Simulation summary

Measurements on Cs2TeBr6 (Fm-3m) find a volume of 35.71 Å³/atom (diffraction). Calculations on tetragonal Cs2TeBr6 (cesium tellurium bromide) [I4/mmm] with PBEsol yield a volume of 35.7 Å³ per atom.